crystal	symmetry	system	method	result	experiment
NbGe3	I4/mmm	-	PBEsol	density of states within about 0.2 eV of the Fermi energy 0.754 states/eV per atom; average Fermi velocity 4.857 10⁵ m/s; direction-averaged Drude plasma frequency 6.337 eV; intraband plasma frequency ω<sub>p</sub> (E ∥ ab) 6.196 eV; Drude ħω_p (c-axis component) 6.611 eV; mean ρ<sub>0</sub> × λ over crystal directions 7.290 10⁻¹⁶ Ω m²	-
L12 LuAl<sub>3</sub>	-	-	PBEsol	density of states within about 0.2 eV of the Fermi energy 0.320 states/eV per atom; direction-averaged Drude plasma frequency 6.103 eV; mean ρ<sub>0</sub> × λ over crystal directions 12.47 10⁻¹⁶ Ω m²	-
palladium	-	biaxially strained by +2.25% in the (001) plane, cell otherwise fixed	PBEsol	density of states within about 0.2 eV of the Fermi energy 2.238 states/eV per atom; average Fermi velocity 2.813 10⁵ m/s; direction-averaged Drude plasma frequency 7.149 eV; intraband plasma frequency ω<sub>p</sub> (E ∥ ab) 7.142 eV; Drude ħω_p (c-axis component) 7.164 eV; mean ρ<sub>0</sub> × λ over crystal directions 4.162 10⁻¹⁶ Ω m²	unstrained Pd (Fm-3m): plasma energy = 6.5 eV (crystalline, Drude fit), plasma energy = 5.67 eV (from infrared Drude fit, optical), plasma energy = 5.46 eV (Drude fit by eye to infrared optical constants)
A15 Ta<sub>3</sub>Sb	-	-	vdW-DF-cx	density of states within about 0.2 eV of the Fermi energy 0.356 states/eV per atom	-
trigonal RuTi<sub>2</sub>C<sub>2</sub>N	No. 164	-	r2SCAN	density of states within about 0.2 eV of the Fermi energy 0.661 states/eV per atom	-
NiAs-type nickel monoantimonide	-	+1.5% axial strain in the [0001] direction	PBEsol	density of states within about 0.2 eV of the Fermi energy 0.489 states/eV per atom; average Fermi velocity 6.330 10⁵ m/s; direction-averaged Drude plasma frequency 6.441 eV; intraband plasma frequency ω<sub>p</sub> (E ∥ ab) 6.605 eV; Drude ħω_p (c-axis component) 6.099 eV; mean ρ<sub>0</sub> × λ over crystal directions 9.633 10⁻¹⁶ Ω m²	-
CsCl-type PdMg	Pm-3m	-	PBEsol	density of states within about 0.2 eV of the Fermi energy 0.451 states/eV per atom; average Fermi velocity 7.835 10⁵ m/s	-
cubic TaW<sub>2</sub>Mo	No. 216	-	PBE	density of states within about 0.2 eV of the Fermi energy 0.415 states/eV per atom; average Fermi velocity 7.598 10⁵ m/s	-
Ti2MoCN2	I4mm	-	PBE+rVV10L	density of states within about 0.2 eV of the Fermi energy 0.438 states/eV per atom	-
NaCl-type yttrium monoarsenide	-	-	optB86b-vdW	density of states within about 0.2 eV of the Fermi energy 0.112 states/eV per atom	-
rock-salt ScBi	Fm-3m	-	r2SCAN	density of states within about 0.2 eV of the Fermi energy 0.154 states/eV per atom; average Fermi velocity 6.558 10⁵ m/s	-
α-tungsten monocarbide	-	at p = 7.5 GPa	r2SCAN	density of states within about 0.2 eV of the Fermi energy 0.130 states/eV per atom; direction-averaged Drude plasma frequency 3.202 eV; intraband plasma frequency ω<sub>p</sub> (E ∥ ab) 3.229 eV; Drude ħω_p (c-axis component) 3.147 eV; mean ρ<sub>0</sub> × λ over crystal directions 27.32 10⁻¹⁶ Ω m²; basal-plane ρλ 25.89 10⁻¹⁶ Ω m²	-